DFT results

revTPSS gives the (1 0 0) surface of BiAlO3 (C2/m) (11.8 Å film) (remark: doubtful: it includes the strain energy of another functional's geometry) an E_surf of 0.17 J/m2.
GGA-PBE predicts that the (1 0 0) surface of AgInSe2 (silver indium diselenide) (P4/nmm) (5.9 Å film) has a DOS within ~0.2 eV of E_F of 0.586 states/eV per atom.
optB88-vdW predicts that a 2D sheet of TiSSe (P3m1) (3 layers) has a computed E_g of 0.00 eV.
PBE+D3(BJ) predicts that neutral antisite Te on the Se sublattice (Te_Se) (next to 3 Nb) in NbWSe2Te2 (P3m1) (24-atom cell) has an average outward relaxation of the first-neighbor shell around the defect of 0.108 Å and a maximum atomic displacement in the host lattice of 0.116 Å.
PBE+D3(BJ) gives a 2D sheet of MgSn3O4 (Amm2) (2 layers) a computed E_g of 1.44 eV.
HSEsol gives a 2D sheet of Hf2ZrTiN4Br4 (Fmm2) (1 layer) a computed minimum vertical band gap of 2.524 eV.
GGA-PBE gives the (0 1 0) surface of WMo (Cmmm) (9.0 Å film) a mean distance to the closest neighbouring atom of 2.679 Å, a film thickness (nucleus to nucleus) of 6.594 Å and a closest atom–atom distance of 2.672 Å.
LDA predicts that Cl replacing N (Cl_N) in Ti4C3N (R-3m) (1 in 4) has a DOS within ~0.4 eV of E_F of 0.273 states/eV per atom.
r²SCAN gives the (10-10) surface of wurtzite cadmium(II) sulfide (14.3 Å film) an ionisation energy of 6.19 eV. Measurements on CdS (P63mc) find an ionisation energy of 7.21 eV.
LDA predicts that a 2D sheet of GeBi2Te4 (R-3m) (2 layers) has a computed E_g of 0.48 eV. In the lab, bulk GeBi2Te4 (R-3m) shows a band gap of 0.2 eV.
SevenNet-l3i5 (machine-learned potential) gives a neutral F vacancy (next to 3 Ca and 1 Cd) in CaCdF4 (R-3m) (24-atom cell, from the pure elements) a formation energy E_f of 5.23 eV.
r²SCAN predicts that MoB4 (molybdenum tetraboride) (Immm) has a DOS within ~0.4 eV of E_F of 0.091 states/eV per atom.